{"formula": "Br1 Cs3 I2", "sg": "C2/m", "case": "at 6 gigapascals", "xc": "DFT (PBEsol)", "cell volume per atom [Å3/atom]": 34}
{"formula": "Bi1 Br6 In1", "case": "2D sheet, strained +4.8% along both in-plane axes", "xc": "DFT (PBEsol)", "E_vac − E_CBM [eV]": 4.3}
{"formula": "cesium strontium bromide", "sg": "P1", "case": "at 4 gigapascals", "xc": "HSE06@PBE", "computed energy band gap [eV]": 5.6}
{"formula": "AlBNP", "sg": "P-6m2", "case": "at 1 GPa", "xc": "PBE+D3(BJ)", "volumetric strain [%]": -3.736}
{"formula": "B6 Co13 Er2 Fe8", "sg": "Fm-3m", "xc": "DFT (PBE)", "length of lattice vector a [Å]": 10.72}
{"formula": "Hg1 Mg1 S4 Zn2", "sg": "P3m1", "case": "ε_biax = +1.2% in the (0001) plane", "xc": "HSE06@PBE", "computed energy band gap [eV]": 1.9}
{"formula": "γ′-TaCo3", "xc": "MACE-MPA-0 (machine-learned potential)", "compression modulus [GPa]": 241}
{"formula": "In6P2As3Sb", "sg": "P3m1", "case": "+3% biaxial strain in the (0001) plane", "xc": "r2SCAN meta-GGA", "cell volume per atom [Å3/atom]": 24}
{"formula": "Li2 Mg1", "sg": "Cmcm", "xc": "PET-OMat-S (machine-learned potential)", "cell volume per atom [Å3/atom]": 20}
{"formula": "C1 Ge1 Sn2", "sg": "P-4m2", "case": "ε_biax = +2% in the (001) plane, all other strains zero", "xc": "DFT (PBE)", "density of states N(E) averaged over approximately E_F ± 0.2 eV [states/eV per atom]": 0.191, "average v_F [10⁵ m/s]": 3.607, "ΔE vs. the undeformed cell [meV/atom]": 8.029, "average of the two in-plane principal stresses (tension taken as positive) [GPa]": 2.818}
{"formula": "dilithium sulfide", "sg": "Fm-3m", "xc": "HSE06 hybrid DFT", "computed energy band gap [eV]": 4.3}
{"formula": "Ti2AlN3", "sg": "P63mc", "case": "on the lattice of In2AlN3", "xc": "DFT (PBE)", "mean nearest-neighbour distance [Å]": 2.075, "⟨d⟩ from the Ti site to its 4 NNs [Å]": 2.114}
{"formula": "Al1 As2 In2 N1", "sg": "Imm2", "xc": "DFT-LDA", "cell volume per atom [Å3/atom]": 21}
{"formula": "O4 Pb3 Sn1", "sg": "I4mm", "xc": "SCAN", "hole effective mass (harmonic mean over directions) [m0]": 3.243}
{"formula": "Au4 Li12 O11 S1", "sg": "Amm2", "case": "+0.75% axial strain in the [010] direction", "xc": "DFT (PBEsol)", "distance from Au to its farthest first-shell neighbor [Å]": 2.238, "strain averaged over the two transverse directions [%]": -0.219}
{"formula": "CuSn4", "sg": "Ccce", "case": "+3% biaxial strain in the (010) plane", "xc": "r2SCAN+D3(BJ)", "cell volume per atom [Å3/atom]": 24}
{"formula": "K2NiF4-type calcium orthosilicate", "xc": "HSE06@PBE", "computed energy band gap [eV]": 6.4}
{"formula": "GeHf2O6", "sg": "C2", "case": "+3.6% biaxial strain in the (100) plane", "xc": "DFT (PBE)", "computed lowest direct bandgap [eV]": 4.344}
{"formula": "Ag1 Ga1 O1 S1", "sg": "P3m1", "case": "at 7.5 gigapascals", "xc": "DFT (PBEsol)", "remark": "doubtful", "average v_F [10⁵ m/s]": 3.026}
{"formula": "Hf1 Pt1 S4", "sg": "P2/m", "case": "ε_biax = +2% in the (100) plane, all other strains zero", "xc": "PBE+D3(BJ)", "remark": "without LO-TO splitting", "highest optical phonon frequency at Γ [cm⁻¹]": 335}
{"formula": "Li1 O2 V1", "sg": "R-3m", "xc": "r2SCAN meta-GGA", "density of states N(E) averaged over approximately E_F ± 0.2 eV [states/eV per atom]": 0.516, "average v_F [10⁵ m/s]": 2.897}
{"formula": "Ti2V2AlN3", "sg": "P63mc", "case": "at 8 GPa", "xc": "DFT (PBEsol)", "density of states N(E) averaged over approximately E_F ± 0.4 eV [states/eV per atom]": 0.546}
{"formula": "Mo1 Nb1 Re1 S8 W1", "sg": "Pmm2", "xc": "DFT (PBE)", "density of states N(E) averaged over approximately E_F ± 0.4 eV [states/eV per atom]": 0.349}
{"formula": "beta-tungsten silicide", "case": "ε_biax = -3.6% in the (0001) plane", "xc": "PET-OMat-S (machine-learned potential)", "remark": "without LO-TO splitting", "highest optical phonon frequency at Γ [cm⁻¹]": 449, "experiment": "WSi2 (I4/mmm): highest zone-centre phonon 450 cm⁻¹ (film, Raman scattering)"}
{"formula": "Ge1 Si3", "sg": "C2/m", "case": "at 2 gigapascals", "xc": "DFT (PBEsol)", "remark": "without LO-TO splitting", "highest optical phonon frequency at Γ [cm⁻¹]": 512, "experiment": "Si0.75Ge0.25 (diamond-type random alloy, Fd-3m): highest zone-centre phonon 502 cm⁻¹ (film, 300 K, Raman scattering)"}
{"formula": "Al2 Fe1 La3 O9", "sg": "P-3m1", "case": "sheared by +1.8% between the [1-100] and [11-20] axes", "xc": "DFT (PBE)", "mean nearest-neighbour distance [Å]": 2.065, "minimum first-shell distance around Fe [Å]": 1.984, "distance from Fe to its farthest first-shell neighbor [Å]": 2.004}
{"formula": "Ca3Ag3P2Sb", "sg": "P-6", "xc": "DFT (PBE)", "remark": "without LO-TO splitting", "highest optical phonon frequency at Γ [cm⁻¹]": 228}
{"formula": "Ba2SnTiO6", "sg": "Fm-3m", "case": "-3% uniaxial strain along [110]", "xc": "DFT (PBE)", "remark": "doubtful", "hole effective mass (harmonic mean over directions) [m0]": 1.109}
{"formula": "Cu1 In3 Ni1", "sg": "P3m1", "xc": "WC", "computed energy band gap [eV]": 0.0}
{"formula": "S1 Se1 V1", "case": "2D sheet, strained -1% along both in-plane axes", "xc": "HSE06 hybrid DFT", "largest on-site spin moment [μ_B]": 1.214}
{"formula": "Pu2C3-type Lu2C3", "sg": "I-43d", "xc": "r2SCAN meta-GGA", "formation energy [eV atom⁻¹]": -0.4}
{"formula": "Bi1 Na1 Se1 Te1", "sg": "R3m", "xc": "DFT (PBEsol)", "CBM effective mass [m0]": 0.14}